Computed values

Formula; Symmetry; System; Theory; Remark; Result; expt.
LiAlI4; I41md, tetragonal; -; PBE+D3(BJ); -; energy per atom referenced to the P-4m2 atomic arrangement -149.2 meV/atom; -
ordered InAs0.5Sb0.5; P-4m2, tetragonal; -; PBEsol; doubtful; "elastic stiffness c44 28.40 GPa; Hill-averaged Poisson ratio 0.311; Vickers hardness (empirical model) 3.143 GPa; aggregate compressional wave velocity VP 3.670 km s⁻¹; isotropic aggregate VS 1.921 km s⁻¹; Debye temperature ΘD from the average sound velocity 202.8 K"; -
NbWAl6; P4/mmm, tetragonal; at p = 4 GPa; PBEsol; -; frequency of the lowest Γ-point optical mode (negative values denote imaginary frequencies) 127.1 cm-1; -
Be3ZnO4; Amm2, orthorhombic; +0.75% [010] uniaxial strain; PBE; -; electron effective mass 0.46 mₑ; -
FePt2Cu; Pmmm; -; PBE; -; net magnetic moment μ 0.00 μB per atom; -
ordered Ta0.4Nb0.6C; P-6m2, hexagonal; -; PBEsol; -; V/N 11.3 Å3/atom; -
ordered Cd0.5Zn0.5Cl2; I-4, tetragonal; biaxially strained by -0.5% in the (100) plane; HSE06@PBE; -; computed minimum vertical band gap 5.007 eV; -
AgLiClBr; P3m1; +3% biaxial strain in the (10-10) plane; PBE+D4; without LO-TO splitting; highest Γ-point phonon frequency 251 cm-1; -
Li2Si; R-3m, rhombohedral; -1% [0001] uniaxial strain; MACE-MPA-0 (machine-learned potential); -; V/N 16.9 Å3/atom; -
MnFe2Si; R-3m, rhombohedral; biaxially strained by -1% in the (11-20) plane; CHGNet 0.3.0 (machine-learned potential); -; V/N 10.8 Å3/atom; unstrained MnFe2Si (Fm-3m): volume 10.92 Å³/atom (diffraction)
Ti2MoNbRu4; Pmmm, orthorhombic; -; PBE; -; K0 234 GPa; -
BiSbSeTe2; -; 2D sheet; PBEsol; -; conduction band minimum below the vacuum level 4.48 eV; -
NaAg4Sb2; R-3m; -; PBEsol; -; V/N 21.9 Å3/atom; -
ordered In0.5Ga0.5N; P3m1, trigonal; biaxially strained by -1% in the (0001) plane; PBEsol; -; "energy difference ΔE with respect to the unstrained lattice 2.652 meV/atom; average in-plane normal stress (+ tensile, − compressive) -3.104 GPa"; -
TiCo2Al; P4/mmm, tetragonal; -4.5% [001] uniaxial strain, lateral dimensions fixed; LDA; -; net magnetic moment μ 0.00 μB per atom; unstrained TiCo2Al (L2_1, Fm-3m): saturation moment per atom 0.175 μB
W6MoN7; P-6m2; -; PBEsol; -; "a 2.843 angstrom; lattice parameter c 20.09 angstrom; density 15.32 g/cm³; mean NN distance 2.170 angstrom; minimum first-shell coordination distance d_min of N 2.139 angstrom; longest N bond length in the first coordination shell 2.215 angstrom"; -
ordered Cd0.5Mg0.5WO4; P2, monoclinic; -; PBE; -; computed minimum vertical band gap 3.239 eV; -
SnZnSe2; I4/mcm; -; LDA; -; computed energy band gap 0.00 eV; -
LaSc2S4I; P4/mmm, tetragonal; -1% [100] uniaxial strain; PET-OMAD-S (machine-learned potential); -; "energy difference ΔE with respect to the unstrained lattice 0.408 meV/atom; tension-positive uniaxial stress -0.400 GPa"; -
CaAgZn; C2/m, monoclinic; biaxially strained by +1.5% in the (001) plane; PET-OMAD-S (machine-learned potential); -; V/N 21.4 Å3/atom; -
C15 ZrZn2; -; -; RPBE; doubtful: it includes the strain energy of another functional's geometry; E_f -0.37 eV per atom; formation enthalpy -148 kJ/mol (298 K)
NaFeMnO4; Imma, orthorhombic; -1.5% [001] uniaxial strain; PBE; -; "a 5.961 angstrom; length of lattice vector b 6.164 angstrom; lattice parameter c 8.647 angstrom; density 4.134 g/cm³; mean NN distance 1.975 angstrom; minimum first-shell coordination distance d_min of Na 2.146 angstrom"; -
tetragonal CsO2; I4/mmm; +1% biaxial strain in the (001) plane; SevenNet-l3i5 (machine-learned potential); -; V/N 24.9 Å3/atom; unstrained CsO2 (I4/mmm): volume 24.55 Å³/atom (diffraction)
Na2Zn2CSe; P4mm, tetragonal; +1.2% [001] uniaxial strain; vdW-DF-cx; -; electron effective mass 0.12 mₑ; -